delafossite LuAgO2 (R-3m): theory against experiment

Lattice constant a
- calculated, DFT-HSE06: 3.427 Å
- calculated, DFT-r2SCAN: 3.41 Å
- calculated, DFT-PBEsol: 3.397 Å
- measured: 3.409 Å (powder XRD)

Lattice constant c
- calculated, DFT-HSE06: 18.66 Å
- calculated, DFT-PBEsol: 18.5 Å
- calculated, DFT-r2SCAN: 18.71 Å
- measured: 18.588 Å (powder XRD)